At the HSE06 level, Mn₇Fe₁₆O₃₂ (space group P1̄) (remark: the magnetic order is undecided) shows a site magnetic moment (max.) of 4.18 μB, a magnetisation μ0M of 0.48 T and an energy gain of the FM state over the most stable alternative spin configuration of -185 meV per magnetic atom.
At the r2SCAN level, Sr₂Bi₃RuO₁₂ (space group P1̄) shows a site magnetic moment (max.) of 1.41 μB, a magnetisation μ0M of 0.00 T and an energy gain of the FM state over the most stable alternative spin configuration of -31 meV per magnetic atom.
According to r²SCAN+rVV10, V₂AlAs₃ (space group C2) has a site magnetic moment (max.) of 1.75 μB, a magnetisation μ0M of 0.00 T, an unsigned degree of spin polarisation at EF of 0.00 % and an energy gain of the FM state over the most stable alternative spin configuration of -60 meV per magnetic atom.
At the r2SCAN level, YVGe (space group I4/mmm) shows a site magnetic moment (max.) of 2.08 μB, a magnetisation μ0M of 0.00 T, an unsigned degree of spin polarisation at EF of 0.00 % and an energy gain of the FM state over the most stable alternative spin configuration of -175 meV per magnetic atom.
At the r2SCAN level, Ba₈CeSnIr₄O₂₄ (space group R3̄m) (remark: the magnetic order is undecided) shows a site magnetic moment (max.) of 1.00 μB and a magnetisation μ0M of 0.00 T.
According to r2SCAN, BaMnO₂ (space group I4̄2d) has a site magnetic moment (max.) of 3.85 μB, a magnetisation μ0M of 0.00 T and an energy gain of the FM state over the most stable alternative spin configuration of -104 meV per magnetic atom.
At the r2SCAN level, MnCoGe (space group P4/nmm) shows a site magnetic moment (max.) of 3.77 μB, a magnetisation μ0M of 0.00 T, an unsigned degree of spin polarisation at EF of 0.00 % and an energy gain of the FM state over the most stable alternative spin configuration of -45 meV per magnetic atom. Experimentally, MnCoGe (Pnma) has a saturation moment per atom of 1.29 μB (polycrystal, 2 K, magnetometry to 7 T). Experimentally, MnCoGe (hexagonal Ni2In-type, P63/mmc) has an ordered moment of 2.4 μB (for Mn, NMR).
At the r²SCAN+U level, ScCrF₅ (space group Pnma) (remark: the magnetic order is undecided) shows a site magnetic moment (max.) of 3.07 μB, a magnetisation μ0M of 0.45 T and an energy gain of the FM state over the most stable alternative spin configuration of 0.0 meV per magnetic atom.